formula, space group, case, theory, remark, result, measured
orthorhombic Zn2GaTaN4, "Pmn21, #31", -, r2SCAN meta-GGA, -, Fröhlich α (electrons) 0.816; conduction-band polaron binding energy 64 meV; effective mass of the electron polaron 0.69 m_e; mean energy of the longitudinal polar phonons 78 meV, -
cubic platinum disulfide (PtS2), "Fd-3m, #227", -, r2SCAN meta-GGA, -, one-dimensional r.m.s. amplitude of vibration of platinum atoms at 298 K 0.074 Å; one-dimensional r.m.s. amplitude of vibration of sulfur atoms at 298 K 0.086 Å, -
alpha-gallium phosphate, "P3121, #152", p-type transport, HSE06+SOC, "The holes are so heavy that they may hop rather than move in bands, which the calculation assumes", "Seebeck coefficient (1e+18 cm⁻³ doping, 300 K) 831 μV/K; Seebeck coefficient (1e+19 cm⁻³ doping, 300 K) 633 μV/K; Seebeck coefficient (1e+20 cm⁻³ doping, 300 K) 434 μV/K; Seebeck coefficient (1e+21 cm⁻³ doping, 300 K) 233 μV/K", -
chalcopyrite silver indium telluride, -, -, HSE06+SOC, -, intrinsic carrier density at 600 K 3.8e+15 cm⁻³; intrinsic carrier density at 900 K 1e+17 cm⁻³, -
SrPtRuO6, P312, at 600 K, r2SCAN meta-GGA, "metallic, and in good metals electrons carry most of the heat; the lattice part leaves out scattering by electrons, so may be too high", κ_lat 2.8 W/mK; κ_lat without phonon-isotope scattering 2.8 W/mK; κ_L at 100 nm grain size 2.4 W/mK; phonon thermal diffusivity D_ph 1.0 mm²/s; constant-volume volumetric heat capacity ρc_v 2.77 MJ/(m³ K); anharmonic phonon linewidth as a percentage of phonon frequency (weighted by heat capacity) 3.7, -
LiPrO2, P21/c, -, r2SCAN meta-GGA, -, NN Li–O separation 1.90 Å; NN Pr–O separation 2.40 Å, -
CaSiN2, Pbca, -, r2SCAN meta-GGA, -, mean onsite force constant of the calcium atoms 127 N/m; mean onsite force constant of the silicon atoms 544 N/m; mean onsite force constant of the nitrogen atoms 330 N/m, -
MnTiVSe4, Cm, at 600 K, r2SCAN meta-GGA, -, κ_lat 1.5 W/mK; κ_lat without phonon-isotope scattering 1.5 W/mK; κ_L at 100 nm grain size 1.3 W/mK; phonon thermal diffusivity D_ph 0.77 mm²/s; constant-volume volumetric heat capacity ρc_v 2.00 MJ/(m³ K); anharmonic phonon linewidth as a percentage of phonon frequency (weighted by heat capacity) 4.0, -
rhombohedral CdInAsS, "R3m, #160", -, r²SCAN+rVV10 and r²SCAN, -, maximum longitudinal piezoelectric stress coefficient 0.24 C m⁻²; largest longitudinal piezoelectric modulus d 3.1 pC/N; highest shear-mode piezoelectric charge coefficient 4.3 pC/N; magnitude of the hydrostatic piezoelectric coefficient d_h 1.2 pC/N; maximum g_33 over all directions 30.3 mV m/N; largest electromechanical coupling k_t² 0.6 %, -
cubic thulium nitride (TmN), "Fm-3m, #225", at T = 600 K, r2SCAN meta-GGA, -, κ_lat 12 W/mK; κ_lat without phonon-isotope scattering 12 W/mK; κ_L at 100 nm grain size 8.7 W/mK; phonon thermal diffusivity D_ph 4.0 mm²/s; constant-volume volumetric heat capacity ρc_v 2.88 MJ/(m³ K); anharmonic phonon linewidth as a percentage of phonon frequency (weighted by heat capacity) 3.4, -
tetragonal AgCuCdSiTe4, "I-4, #82", -, r²SCAN+rVV10, -, specific heat capacity at constant volume c_V (T = 298 K) 0.231 kJ/(kg K), -
LiInSi2O6 pyroxene, -, -, r2SCAN meta-GGA, -, cell volume per atom 11 Å³/atom, volume 11.19 Å³/atom (diffraction)